Al1 Co1 Mn2 (space group F4̄3m), (110) biaxial strain, ε = -3% | optB86b-vdW+SOC (remark: doubtful) | calculated electronic band gap 0.00 eV
hexagonal WN (space group P6̄m2), shear strain of +5.4% between the [11̄00] and [112̄0] directions | rMS-RPBEl | density of electronic states g(E) within roughly 0.2 eV on either side of the Fermi level 0.517 states/eV per atom | mean magnitude of the group velocity on the Fermi surface 7.059 10⁵ m/s | E(ε) − E(0) 22.30 meV per atom | shear stress 12.50 GPa
As2 O3 (space group P31c) | GGA-PBEsol (remark: without LO-TO splitting) | highest Γ-point phonon frequency 742 cm⁻¹; vs expt.: As2 O3 (P21/c): highest zone-centre phonon = 814 cm⁻¹ (Raman)
Al1 C1 Nb2 (space group R3̄m) | PET-MAD-S 1.6 (machine-learned potential) (remark: without LO-TO splitting) | highest Γ-point phonon frequency 629 cm⁻¹
LiTlCl2 (space group Cmcm) | r²SCAN | atomic volume 25.7 Å³/atom
A15 Nb₃Si, uniaxial [110] strain of -0.5% | r²SCAN | calculated electronic band gap 0.00 eV; vs expt.: unstrained Nb3Si (A15, Pm-3n): band gap = 0 eV (a metal, no gap)
Ca2SrWO6 (space group C2/m) | HSE06 | electron effective mass 1.06 mₑ
Te2 V1 (space group P6₃mc) | r2SCAN+D3(BJ) | magnetic moment 0.44 μ_B/atom
ordered Si₀.₂₅Ge₀.₇₅ (space group R3m) | LDA (remark: without LO-TO splitting) | highest Γ-point phonon frequency 401 cm⁻¹
Fe3 Ni1 Zr8 (space group P422) | MACE-MPA-0 (machine-learned potential) | ΔE_f -0.18 eV/atom
Pb3C2Ge (space group Cm) | BEEF-vdW | calculated electronic band gap 0.00 eV
Al3 As1 Ga1 Sb3 (space group P3m1), +2.4% strain along [0001], no Poisson relaxation | r²SCAN | lowest zone-centre optic mode frequency (negative when imaginary) 45.80 cm⁻¹
Al4 Ru1 Ti1 (space group Cmmm) | HSE06 | atomic volume 18.1 Å³/atom
Al1 Mo1 Ni1 Ti1 (space group F4̄3m) | SCAN | ΔE_f -0.29 eV/atom
Ga1 Ru1 Sc2 (space group P4/mmm), under an applied pressure of 1.5 GPa | AM05 | lowest zone-centre optic mode frequency (negative when imaginary) 134.1 cm⁻¹
Ru1 W2 (space group P4/mmm), lattice parameters set to Ta₂Ru values | r2SCAN+SOC | density of electronic states g(E) within roughly 0.2 eV on either side of the Fermi level 1.294 states/eV per atom